Computed values

crystal; space group; system; method; remark; result; measured
Ge1 O4 Ti1; P-421m, no. 113; -; MACE-MPA-0+D3(BJ) (machine-learned potential); -; volume 10.0 A^3/atom; -
Cr2 Mn4 V1 W1; R-3m, no. 166; +0.75% biaxial strain in the (0001) plane; PET-OMAD-S (machine-learned potential); -; volume 11.6 A^3/atom; -
rock-salt chromium nitride; Fm-3m, no. 225; -; DFT-PBEsol; not the ground state; Debye characteristic temperature from elastic data 634.6 K; -
Ni2NBr; P-4m2; -; DFT-PBEsol; -; E_form 0.15 eV/atom; -
CsK3Cl4; Pm-3m; +1.6% biaxial strain in the (001) plane; DFT-HSE06; -; calculated bandgap energy 5.70 eV; -
Al1 Be2 Cl1 N2; P-6m2, no. 187; -; DFT-r2SCAN; doubtful; directionally averaged hole effective mass (harmonic mean) 0.728 m_e; -
LiIO3; P63; +3% uniaxial strain along [0001]; DFT-HSE06; -; calculated bandgap energy 4.69 eV; unstrained LiIO3 (P63): band gap 4.37 eV (room-temperature experimental gap)
C6 Si5 Ta1; P3m1, no. 156; -2.4% biaxial strain in the (11-20) plane; DFT-PBEsol; -; "D(E) averaged from about 0.4 eV below to about 0.4 eV above EF 0.177 states/eV per atom; E_strain 20.69 meV per atom; average in-plane stress (tensile positive) -12.79 GPa"; -